Computed values

Crystal  Symmetry  System  lab value  Method  Remark  Result
C20H18F2N2O4  P-1  -  -  rVV10  without LO-TO splitting  highest phonon wavenumber at q = 0 (without LO–TO splitting) 3169 cm^-1
Ca8Cu  Fm-3m  -  -  SG4  -  bulk modulus B 20 GPa
NaInGeS4  I-4  -  -  GGA-PBEsol  -  mass density 3.065 g/cm3; mean nearest-neighbour distance 2.333 angstrom; unit cell dimension a 6.345 angstrom; c 9.117 angstrom; average distance from the Na site to its 4 nearest neighbors 2.746 angstrom
Sr5Pt2Sn  I4/mcm  -  -  r²SCAN  -  density of states within about 0.4 eV of the Fermi energy 0.542 states/eV per atom; isotropic shear modulus μ (Hill approximation) 16.82 GPa; E_VRH 43.56 GPa; C11 55.69 GPa; C12 32.09 GPa; C13 24.42 GPa
U3Si2C2  I4/mmm  -  -  DFT-LDA  -  volume per atom 15 Å³ per atom
CClN  I4mm  at 1.5 GPa  CClN (Pmmn) at ambient pressure: volume = 21.63 Å³/atom (diffraction)  r²SCAN+rVV10  -  volume per atom 20 Å³ per atom
LaHfSbO6  P312  -  -  MACE-MPA-0 (machine-learned potential)  -  C44 52.45 GPa; νH 0.304; polycrystalline longitudinal sound velocity 5.372 km/s; polycrystalline transverse sound velocity 2.848 km/s; Debye temperature (elastic) 387.1 K
SbTeO  I4/mmm  -  -  GGA-PBEsol  -  enthalpy of formation -0.6 eV/atom
LiNbRhTl  F-43m  -  -  r²SCAN  -  bulk modulus B 147 GPa
Hf4Al3  P6/mmm  -  -  GGA-PBEsol  -  density of states within about 0.2 eV of the Fermi energy 0.427 states/eV per atom
MgAlInSnO6  R3  -  -  HSE  -  volume per atom 11 Å³ per atom
Sr2Mg2ZnHg3Si4  P1  -  -  GGA-PBEsol  -  enthalpy of formation -0.2 eV/atom
Pb3SnS2Se2  Pmm2  +0.5% uniaxial strain along [100]  -  HSEsol  -  calculated Eg 0.3 eV
C3H6N8  P-1  at 1.5 GPa  -  HSE06+D3(BJ)  -  calculated Eg 5.2 eV
omega-Ti  -  +3.6% shear strain between [11-20] and [1-100]  unstrained Ti (P63/mmc): band gap = 0 eV (a metal, no gap)  HSE  -  calculated Eg 0.0 eV
MgSn3O4  P4mm  -  -  revTPSS  -  electron effective mass 0.44 mₑ